Calculated properties

Formula; Symmetry; System; Functional; Remark; Calculated energy gap [eV]; measured
O3-type sodium thiochromite; R-3m; -; HSEsol; -; 2.27; -
rhombohedral CsGeBr3; R3m; (11-20) surface, 4.0 Å film; PBE0@PBE; -; 4.53; -
Pd-Ag compound PdAg₃; I4/mmm; (100) slab, 8.2 Å thick film; PBE; -; 0.00; -
magnesium zinc oxide Mg₄ZnO₅; Immm; (001) slab, 22.1 Å thick film; PBE; -; 2.06; -
Na₂BaMgPNO₈; P3; -; HSE06; -; 6.38; -
CoMn; R-3m; (10-10) surface, 3.5 Å film; PBEsol; doubtful; 0.00; -
Co-Pt compound CoPt; -; thin (110)-oriented layer, ca. 11 Å thick, outermost platinum exchanged for aluminum; WC; -; 0.00; -
Al-Ru compound Al₂Ru; Fm-3m; (311) slab, 12.2 Å thick film; PBE; -; 0.00; bulk Al2Ru (Fddd): band gap = 0.3 eV (polycrystal, 95% dense, Arrhenius fit of resistivity above 500 K)
lead tin sulfide PbSnS₃; -; two-dimensional structure; SCAN; -; 0.17; -
theta-aluminium oxide; C2/m; -; HSE06@PBE; -; 6.49; band gap = 7.4 eV (θ)
WMo3Se2Te6; Pm; -; GW (G0W0@PBE); -; 0.95; -
K4ZnP2; R-3m; -; PBEsol; -; 0.99; -
strontium bismuth antimonide Sr₄BiSb; I4mm; (100) slab, 7.5 Å thick film; vdW-DF-cx; -; 0.00; -
SiGe₇; P-43m; -; HSE03; -; 0.69; -
SiGe; C2/c; -; r2SCAN; -; 0.73; Si0.5Ge0.5 (alloy, amorphous): optical gap = 1.43 eV (film, hydrogenated a-Si,Ge:H, about 50 at.% Ge, magnetron sputtered, Tauc plot)
rhombohedral Bi2Se3; R-3m; sheet, 3 layers; r²SCAN+rVV10; -; 0.59; Bi2Se3 (tetradymite-type, 2 quintuple layers, R-3m): optical gap = 0.8 eV (few layers, film, 2 layers, optical absorption)